Simulation summary

[DFT-HSE06] Mo3Sb5Te2 [I4/mmm, No. 139]: computed Eg^dir = 1.33 eV, computed band gap with SOC = 1.12 eV
[DFT-HSE06] ordered In0.5Ga0.5N [C222, No. 21]: computed Eg^dir = 1.15 eV, computed band gap with SOC = 1.14 eV [experiment: In0.5Ga0.5N (alloy, wurtzite, P63mc): band gap 1.75 eV (film, 295 K, optical absorption)]